{"compound": "triclinic Be3O13P4", "space_group": "P1", "method": "r2SCAN", "volume [Å³ per atom]": 12}
{"compound": "monoclinic BLaMoO6", "space_group": "P2_1", "method": "PBE", "volume [Å³ per atom]": 13, "experiment": "BLaMoO6 (P21/c): volume 12.84 Å³/atom (173 K, diffraction)"}